First-principles data

Q: What does DFT-PBEsol give for N_i× in TlPdLa (space group P31m, #157) (27 atoms per supercell)?
A: The D(E) averaged from about 0.4 eV below to about 0.4 eV above E_F is 0.637 states/eV per atom.

Task: estimate the DFT (r2SCAN) result for Pd6ScMg (space group P4/mmm, #123).
Answer: D(E) averaged from about 0.4 eV below to about 0.4 eV above E_F 0.774 states/eV per atom

Task: estimate the DFT-PBEsol result for Cd_Al (site 2 of 2) in Al2NiNb (space group I-4m2, #119) (5.56% Cd-doped).
Answer: D(E) averaged from about 0.4 eV below to about 0.4 eV above E_F 0.796 states/eV per atom

Task: estimate the DFT (r2SCAN) result for V2Pd (space group Fd-3m) (remark: doubtful: the average over energy may be far from the value at the Fermi level itself, and can even change the other way).
Answer: D(E) averaged from about 0.4 eV below to about 0.4 eV above E_F 0.900 states/eV per atom

Task: estimate the optPBE-vdW result for Hg_Zn in GaZn2CuY4 (space group R-3m, #166) (1 of 8 replaced).
Answer: D(E) averaged from about 0.4 eV below to about 0.4 eV above E_F 0.866 states/eV per atom

Task: estimate the DFT-PBEsol result for Au2U (space group P6/mmm, #191) (remark: not the ground state).
Answer: D(E) averaged from about 0.4 eV below to about 0.4 eV above E_F 1.731 states/eV per atom, degree of spin polarisation around E_F 63.61 % and largest local spin magnetic moment μ_spin 2.051 Bohr magnetons
Measurements on it find an ordered moment of 1 μB (for U, 2 K, magnetometry and neutron diffraction).

Task: estimate the hybrid DFT (HSE06) result for V2Nb2C3 (space group R3m, #160).
Answer: D(E) averaged from about 0.4 eV below to about 0.4 eV above E_F 0.380 states/eV per atom

Q: What does r2SCAN+SOC give for Sn_Ge in Sc2Ge (space group P4/nmm, #129) (1 of 8 replaced)?
A: The D(E) averaged from about 0.4 eV below to about 0.4 eV above E_F is 0.705 states/eV per atom.

Task: estimate the hybrid DFT (HSE06) result for TiSn2Te3Se3 (space group P1, #1).
Answer: D(E) averaged from about 0.4 eV below to about 0.4 eV above E_F 0.354 states/eV per atom

Task: estimate the DFT (r2SCAN) result for Pd_Sb× in Pd3Sb2S2 (space group I213, #199) (28 atoms per supercell) (remark: doubtful: the cells may differ in a second way, such as a distortion that only some of them made, so their differences needn't come from the stated change).
Answer: D(E) averaged from about 0.4 eV below to about 0.4 eV above E_F 0.321 states/eV per atom

Q: What does hybrid DFT (HSE06) give for Ag_Au (site 3 of 4) in Au8Pd3 (space group C2/m, #12) (1 of 24 replaced)?
A: The D(E) averaged from about 0.4 eV below to about 0.4 eV above E_F is 0.226 states/eV per atom.

Task: estimate the rVV10 result for Sb_Te (site 3 of 3) in MoZrSeTe3 (space group P3m1, #156) (1 of 12 replaced).
Answer: D(E) averaged from about 0.4 eV below to about 0.4 eV above E_F 0.513 states/eV per atom

Q: What does MGGAC give for Cr_Nb× in Fe3CrNb2 (space group R-3m, #166) (24 atoms per supercell) (remark: doubtful)?
A: The D(E) averaged from about 0.4 eV below to about 0.4 eV above E_F is 0.903 states/eV per atom, the degree of spin polarisation around E_F is 0.04 %, the net spin magnetic moment per cell is 24.17 Bohr magnetons and the largest local spin magnetic moment μ_spin is 2.979 Bohr magnetons.

Task: estimate the r2SCAN+rVV10 result for Mn_Mo (site 1 of 2) in Mo2NbTa4C7 (space group Cm, #8) (1 of 6 replaced).
Answer: D(E) averaged from about 0.4 eV below to about 0.4 eV above E_F 0.360 states/eV per atom, degree of spin polarisation around E_F 2.79 %, net spin magnetic moment per cell 3.768 Bohr magnetons and largest local spin magnetic moment μ_spin 3.300 Bohr magnetons

Task: estimate the DFT (r2SCAN) result for Mn substituting for Rh in MoIr2Rh (space group Cmcm) (1 in 8).
Answer: D(E) averaged from about 0.4 eV below to about 0.4 eV above E_F 0.625 states/eV per atom

Task: estimate the AM05 result for Np3Se4 (space group I-43d, #220).
Answer: D(E) averaged from about 0.4 eV below to about 0.4 eV above E_F 2.646 states/eV per atom, degree of spin polarisation around E_F 93.60 % and largest local spin magnetic moment μ_spin 4.058 Bohr magnetons

Task: estimate the DFT (r2SCAN) result for TiV5Sn2 (space group P-4m2).
Answer: D(E) averaged from about 0.4 eV below to about 0.4 eV above E_F 1.301 states/eV per atom

Q: What does hybrid DFT (HSE06) give for Ni3AgY2Ge4 (space group C222, #21)?
A: The D(E) averaged from about 0.4 eV below to about 0.4 eV above E_F is 0.329 states/eV per atom.

Q: What does DFT (r2SCAN) give for V_Ca× (site 2 of 3) in ordered Sr0.25Ca0.75Au (space group P4/mmm, #123) (32 atoms per supercell)?
A: The D(E) averaged from about 0.4 eV below to about 0.4 eV above E_F is 0.598 states/eV per atom.

Task: estimate the OFR2 result for Al2ScSi (space group I-4m2, #119).
Answer: D(E) averaged from about 0.4 eV below to about 0.4 eV above E_F 0.362 states/eV per atom

Q: What does DFT (r2SCAN) give for Pb substituting for Sn (3-fold site) in Y3Co2Sn3 (space group P-1) (1 in 12)?
A: The D(E) averaged from about 0.4 eV below to about 0.4 eV above E_F is 0.613 states/eV per atom.

Task: estimate the DFT-PBEsol result for Al substituting for Pt in Ta5VPt2 (space group P-4m2) (1 in 8).
Answer: D(E) averaged from about 0.4 eV below to about 0.4 eV above E_F 0.940 states/eV per atom, net spin magnetic moment per cell 0.000 Bohr magnetons and largest local spin magnetic moment μ_spin 0.000 Bohr magnetons

Q: What does DFT-PBEsol give for Sn_Si× (site 1 of 3) in Sn3Si3CGe5 (space group Cm, #8) (36 atoms per supercell)?
A: The D(E) averaged from about 0.4 eV below to about 0.4 eV above E_F is 0.071 states/eV per atom.

Task: estimate the AM05 result for FePdNi (space group P-6m2).
Answer: D(E) averaged from about 0.4 eV below to about 0.4 eV above E_F 0.865 states/eV per atom, degree of spin polarisation around E_F -56.76 % and largest local spin magnetic moment μ_spin 2.878 Bohr magnetons

Q: What does r2SCAN+SOC give for V_Y× in Ga6RhY2 (space group P-3, #147) (27 atoms per supercell)?
A: The D(E) averaged from about 0.4 eV below to about 0.4 eV above E_F is 0.470 states/eV per atom.

Q: What does DFT-PBEsol give for WNbVCrC3 (space group Pm)?
A: The D(E) averaged from about 0.4 eV below to about 0.4 eV above E_F is 0.604 states/eV per atom and the mixing enthalpy with respect to R3m WNbV2C3 and R3m WNbCr2C3 is -1.646 meV per atom.

Task: estimate the MS1 result for V_Zr× (site 1 of 2) in Ti3Zr4N7 (space group P-1, #2) (28 atoms per supercell).
Answer: D(E) averaged from about 0.4 eV below to about 0.4 eV above E_F 0.298 states/eV per atom

Q: What does DFT (r2SCAN) give for P_As (next to 6 Zr) in ordered Hf0.5Zr0.5Sb0.5As0.5 (space group P-3m1, #164) (1 of 8 replaced)?
A: The D(E) averaged from about 0.4 eV below to about 0.4 eV above E_F is 0.292 states/eV per atom.

Q: What does DFT-PBEsol give for Ni2Pr2ON3 (space group Fmmm, #69)?
A: The D(E) averaged from about 0.4 eV below to about 0.4 eV above E_F is 1.539 states/eV per atom, the degree of spin polarisation around E_F is 68.88 % and the largest local spin magnetic moment μ_spin is 1.312 Bohr magnetons.

Task: estimate the r2SCAN+SOC result for Sr_Ca (9-fold site) in CdCu2Ca5 (space group Fmmm, #69) (1 of 20 replaced).
Answer: D(E) averaged from about 0.4 eV below to about 0.4 eV above E_F 0.659 states/eV per atom

Q: What does optB86b-vdW give for GaZn2Ag9 (space group P4/mmm, #123)?
A: The D(E) averaged from about 0.4 eV below to about 0.4 eV above E_F is 0.295 states/eV per atom.

Q: What does r2SCAN-L give for V_Au× in AuRh2Sc5 (space group Fmmm, #69) (32 atoms per supercell)?
A: The D(E) averaged from about 0.4 eV below to about 0.4 eV above E_F is 0.971 states/eV per atom.